DFT results

In experiments on CsInTe2 (I4/mcm), the band gap is 2.16 eV. With HSE06 hybrid DFT, we obtain for CsInTe2 (#140) a calculated direct gap E_g^dir of 2.42 eV and a bandgap calculated with spin–orbit coupling (SOC) of 1.62 eV.

With HSE06 hybrid DFT, we obtain for SrPbTi2O6 (#99) a net magnetic moment μ of 0.0 Bohr magnetons per atom.

Calculations on YCuSn (#186) with phonons alone in PBEsol, at 300 K yield an electron mean free path at 300 K of 29.5 nm.

Calculations on Li6Pt7Al16 (R-3m) with r2SCAN, for the best-conducting or the mean polarisation (remark: above a zero of ε1 at 2.32 eV that is too damped to count) yield a lowest plasmon resonance energy (max-conductivity or avg. polarization) of 19.40 eV.

Calculations on ThVN3 (#161) with r2SCAN, of the electrons alone, at long wavelengths yield an index of refraction of 3.730 and an optical anisotropy Δn of 0.605.

Calculations on Y2Zr3O9 (#1) with r2SCAN meta-GGA yield a high-frequency dielectric constant of 4.51, a lowest zone-center optical phonon frequency of 89 cm-1, a highest phonon frequency at Γ with the non-analytical term correction of 738 cm-1 and an average frequency ω_avg of the polar lattice vibrations of 164 cm-1.

Calculations on BaCu2Se2 (Pnma) with r2SCAN meta-GGA yield a crystal density of 6.47 g cm⁻³, a formation energy ΔE_cp relative to the most competing phases of 1 meV per atom and a cohesive energy (E_coh) of 4.03 eV/atom.

Calculations on As2O3Te2Cl8 (#147) with r2SCAN+rVV10 yield a crystal density of 2.96 g cm⁻³, a formation energy ΔE_cp relative to the most competing phases of 38 meV per atom and a cohesive energy (E_coh) of 2.95 eV/atom.

Calculations on NaBaPdH3 (P63/mmc) with r2SCAN meta-GGA yield an E_f of -0.5 eV/atom.

With r2SCAN, from the optical spectrum, we obtain for CaMg2Pd (Cmcm) an ω_p,intra of 5.37 eV.

Calculations on LiVWO6 (#146) with HSE06 hybrid DFT yield a calculated electronic band gap of 3.9 eV.

Calculations on AgI3 (#187) with r2SCAN meta-GGA yield a net magnetic moment μ of 0.0 Bohr magnetons per atom.

With r2SCAN meta-GGA, we obtain for NaCrGeS4 (#6) a splitting between the top two valence bands at the VBM of 0.15 eV, a minimum CB to CB+1 separation ΔE_min around the CBM of 1.15 eV and a minimum energy spacing between the highest and second-highest valence bands near the band edge of 0.03 eV.

Calculations on BaMg2Sn2 (#129) with r2SCAN meta-GGA yield a fraction of incident solar radiation absorbed by a flat surface of 49 %, a plasmonic quality factor −ε_1/ε_2 at 532 nm of 0.00, a R(532 nm) of 51 % and a visible light transmission (VLT) at 10 nm film thickness of 22 %.

Calculations on SrAl2SiO6 (#63) (temperature: 300) with Boltzmann equation in PET-MAD, on a structure that the potential relaxed and DFT didn't yield a relative coherence contribution to the lattice thermal conductivity at 300 K (BTE, machine-learned potential) of 4 %, a four-phonon scattering rate normalized to the total rate for heat-carrying phonons at 300 K (BTE with MLP force constants) of 3 % and a thermal-conductivity-weighted median phonon mean free path at 300 K from the BTE with a machine-learning interatomic potential of 21.3 nm.

Calculations on RbLuF4 (#63) with r2SCAN, of the electrons alone, at long wavelengths yield an index of refraction of 1.403 and an optical anisotropy Δn of 0.008.

With r2SCAN meta-GGA, we obtain for MgTiO(PO4)F (#19) (remark: without LO-TO splitting) a highest phonon wavenumber at q = 0 (without LO–TO splitting) of 1098 cm-1.

With DFT-LDA, we obtain for YBi2O4Cl (#123) a net magnetic moment μ of 0.0 Bohr magnetons per atom.

With HSE06 hybrid DFT, we obtain for CsGeCl3 (Cmc21) a calculated electronic band gap of 2.4 eV.

Calculations on AcRhIn5 (#123) with r2SCAN meta-GGA yield a crystal density of 8.44 g cm⁻³, a formation energy ΔE_cp relative to the most competing phases of 6 meV per atom, a cohesive energy (E_coh) of 3.51 eV/atom and a DOS(E_F) of 0.34 per eV per atom.

With r2SCAN+D4, we obtain for SiH (#62) an electron effective mass of 0.32 mₑ.

Calculations on NaLuRuH6 (#216) with r2SCAN meta-GGA yield an atomic volume of 9 A^3/atom.

With HSE06 hybrid DFT, we obtain for PSBr (Pbcm) a calculated direct gap E_g^dir of 3.22 eV.

Calculations on skutterudite LaRu4Sb12 with DFT (PBEsol) yield a fully quasi-harmonic average linear thermal expansivity at 300 K using the PBEsol functional of 9.3 ppm/°C and a proportion of the expansion from γ > 0 modes offset by γ < 0 modes at 300 K in PBEsol of 0.0 %.

Calculations on Lu2IrSi3 (P6/mmm) with r2SCAN+rVV10 yield an E_f of -0.9 eV/atom.

Calculations on ordered Hf1.5Zr0.5PbC (#156) with r2SCAN, from the optical spectrum yield an ω_p,intra of 5.12 eV.

With a learned potential, which relaxed it where DFT didn't, we obtain for Pt2Al (#225) a MLIP-relaxed volume of 15.70 A^3/atom, a formation energy after relaxation with a machine-learned potential only of -0.743 eV/atom and an E_hull (ML potential only, no DFT relaxation) of 125 meV per atom.

Calculations on LiYPt2 (#225) with r2SCAN meta-GGA yield a crystal density of 11.29 g cm⁻³, a cohesive energy (E_coh) of 5.20 eV/atom and a DOS(E_F) of 0.269 per eV per atom.

Calculations on KI (#221) with r2SCAN+rVV10 yield a net magnetic moment μ of 0.0 Bohr magnetons per atom.

Experimentally, GeO2 (P42/mnm) has an electronic permittivity of 4.1 (in the basal plane). Calculations on alpha-quartz GeO2 (P3121) with r2SCAN meta-GGA yield a high-frequency dielectric constant of 2.95, a lowest zone-center optical phonon frequency of 121 cm-1 and a highest phonon frequency at Γ with the non-analytical term correction of 965 cm-1.

With r2SCAN+rVV10, we obtain for Ag2BiI5 (I4/m) an electron DOS mass of 2.50 mₑ, an effective electron mass m_n* in the direction of lowest mass of 0.07 mₑ, a largest principal value of the conduction-band effective mass tensor of 24.67 mₑ, a vertical energy gap from the conduction band edge to the next band up of 1.99 eV, a density of states effective mass of holes m_dh of 1.08 mₑ and a hole effective mass in the lightest direction of 1.03 mₑ.

Calculations on Li3LaSbAs (#10) (gap: G0W0, wavelength: 1064, thickness: 500) with an independent-particle absorption spectrum (r2SCAN, shifted to G0W0's gap) yield a calculated absorption onset offset E_onset − E_g of 0.52 eV, a variation of the optical absorption onset with polarisation of 0.35 eV, an abs. coeff. (1064 nm) of 0.93 per μm, a maximum theoretical power conversion efficiency (PCE) of a solar absorber layer 500 nm thick of 14.2 %, a refractive index n (λ = 1064 nm) of 3.81 and a refractive-index anisotropy at 1064 nm of 0.246.